DFT results

formula; symmetry; lab value; theory; cell volume per atom [Å³/atom]
Cu2MgSiSeS3; Cm; -; hybrid DFT (HSE06); 20
monoclinic InGaO3; #12; InGaO3 (P63/mmc): volume = 11.42 Å³/atom (diffraction); DFT (r2SCAN); 12
BaLaLuTiO6; Pc; -; DFT (r2SCAN); 14
Ir8Pt8BeSi7; #216; -; DFT (r2SCAN); 15